DFT results

PBEsol+DMFT run on CoPt7 intermetallic [I4/mmm], +1.6% biaxial strain in (001), no Poisson relaxation finished: theoretical band gap = 0.00 eV
N12 run on TiPo [P63/mmc] finished: formation energy = -0.05 eV/atom
PET-OMat-S+D3(BJ) (machine-learned potential) run on TlGaSSe [P6_3mc], uniaxially strained by +2.4% along [11-20] finished: volume per atom = 25.9 Å³/atom
HSE run on double perovskite strontium aluminum tantalate finished: crystallographic density Dx = 6.747 g cm⁻³, mean NN distance = 2.089 Å, lattice parameter a = 7.784 Å, minimum pair distance r_min around Al sites = 1.915 Å [lab value: a = 7.791 Å (double perovskite)]
r²SCAN run on kyanite (Al2SiO5), uniaxially strained by -1.6% along [100] finished: effective mass of electrons = 0.42 mₑ
GGA-PBEsol run on Fe2CoPd9 intermetallic [P4/mmm], under +2.25% shear between [001] and [100] finished: mean NN distance = 2.666 Å, distance from palladium to the closest atom in its first coordination shell = 2.662 Å, maximum distance from Pd to its first-shell neighbors = 2.740 Å
r²SCAN run on ZrCoNiCu [Pmmm] finished: density of states N(E) averaged over approximately EF ± 0.2 eV = 0.250 states/eV per atom, mean Fermi velocity ⟨vF⟩ = 2.995 10⁵ m/s, G_VRH = 82.17 GPa, isotropic Young's modulus in the Voigt–Reuss–Hill (VRH) scheme = 213.6 GPa, Hill-averaged Poisson ratio = 0.299, longitudinal sound velocity vl (polycrystalline) = 5.757 km s⁻¹
GGA-PBEsol run on YGa3B4O12 [R32], at 16 GPa finished: effective mass of electrons = 0.98 mₑ
r²SCAN run on InAl2GaAs2P2 [Cm] finished: average P-site bond length (4 nearest neighbors) = 2.431 Å
GGA-PBEsol run on La5Ag2Sn intermetallic [I4/mcm] finished: C33 = 60.10 GPa, C44 = 17.55 GPa, Hill-averaged Poisson ratio = 0.342, longitudinal sound velocity vl (polycrystalline) = 3.036 km s⁻¹, transverse sound velocity vt of the polycrystalline aggregate = 1.488 km s⁻¹, Debye temperature (elastic) = 161.1 K
HSE run on Ca2Sc2O5 [Pbam], at 6 GPa finished: theoretical direct band gap = 5.094 eV
PBE0 run on Cs3H2F [Cmcm] finished: R(589 nm) = 5.695 %, n at 589 nm = 1.627, extinction coefficient at 589 nm = 0.000, n at 193 nm = 1.752, extinction coefficient at 193 nm = 0.269
OFR2 run on CeNi [R-3m] finished: density of states N(E) averaged over approximately EF ± 0.2 eV = 1.730 states/eV per atom, mean Fermi velocity ⟨vF⟩ = 2.609 10⁵ m/s, total energy with respect to the Cmcm structure = 444.5 meV per atom
PET-OMAD-S (machine-learned potential) run on magnesium cadmium sulfide (MgCd6S7) [R3m] finished: G_VRH = 16.34 GPa, isotropic Young's modulus in the Voigt–Reuss–Hill (VRH) scheme = 44.90 GPa, C11 = 82.77 GPa, C12 = 52.03 GPa, C13 = 43.21 GPa, C33 = 90.79 GPa
HSE run on ZrMnCoSn intermetallic [F-43m] finished: bulk elastic modulus = 181 GPa
GGA-PBEsol run on manganese oxide (Mn3O) [P6_322], lattice fixed to that of Mn3N finished: mean NN distance = 1.892 Å, average O-site bond length (6 nearest neighbors) = 1.892 Å
HSE run on calcium hafnium manganese oxide (Ca3HfMn2O9) [P-3m1] finished: theoretical direct band gap = 3.612 eV, maximum spin magnetic moment on a single atom = 2.846 Bohr magnetons
GGA-PBEsol run on tantalum cobalt germanide (TaCoGe2) [P4/nmm], lattice fixed to that of HfCoGe2 finished: bulk elastic modulus = 134 GPa
MACE-MPA-0+D3(BJ) (machine-learned potential) run on Ga2Al2BAs5 [P1], ordered P1 structure with 63% unlike-atom pairs finished: G_VRH = 34.83 GPa, isotropic Young's modulus in the Voigt–Reuss–Hill (VRH) scheme = 91.23 GPa, maximum phonon frequency at Γ (simulation cell) = 442.2 cm⁻¹, E − E(Cm order, 58% unlike pairs) = -0.112 meV per atom, Hill-averaged Poisson ratio = 0.310, hardness (Vickers, empirical estimate) = 5.259 GPa
PET-OMat-S (machine-learned potential) run on MnCo3Ni2 intermetallic [Amm2] (remark: without LO-TO splitting) finished: highest optical phonon frequency at Γ = 284 cm⁻¹
r²SCAN+D3(BJ) run on beta-gallium monosulfide [P6_3/mmc] finished: volume per atom = 21.4 Å³/atom [lab value: volume 21.57 Å³/atom (diffraction)]
HSE run on K2CaBr4 [I4/mmm] finished: theoretical band gap = 5.11 eV
HSE run on scandium lithium silver sulfide (Sc2LiAgS4) [Ima2] finished: volume per atom = 18.8 Å³/atom
SevenNet-l3i5 (machine-learned potential) run on PdCN2 [P63/mmc] finished: Debye temperature (elastic) = 361.0 K
SOGGA run on V3Cr2Al intermetallic [P4/mmm] (remark: doubtful: it includes the strain energy of another functional's geometry) finished: formation energy = -0.11 eV/atom
GGA-PBEsol run on GaBPAs [Pmm2] finished: volume per atom = 16.6 Å³/atom
GGA-PBEsol run on cesium copper zinc selenide (CsCuZnSe2) [Cmme] finished: transverse sound velocity vt of the polycrystalline aggregate = 1.462 km s⁻¹, Debye temperature (elastic) = 163.1 K
PET-OMat-S (machine-learned potential) run on SrAg2Se2 [C2/c] finished: volume per atom = 26.5 Å³/atom
MS-B86bl run on barium lanthanum carbide (BaLaC) [P4/nmm] (remark: doubtful: it includes the strain energy of another functional's geometry) finished: formation energy = 0.15 eV/atom
PET-OMat-S (machine-learned potential) run on VFeCo6 intermetallic [P-6m2] finished: G_VRH = 104.4 GPa, isotropic Young's modulus in the Voigt–Reuss–Hill (VRH) scheme = 259.7 GPa, C11 = 327.3 GPa, C12 = 117.1 GPa, C13 = 73.12 GPa, C33 = 341.1 GPa
r²SCAN+D3(BJ) run on AlSBr [P3m1] finished: volume per atom = 24.7 Å³/atom
GGA-PBEsol run on Ca2VInAl2S8 [P-42m] finished: total magnetic moment per atom = 0.14 μ_B/atom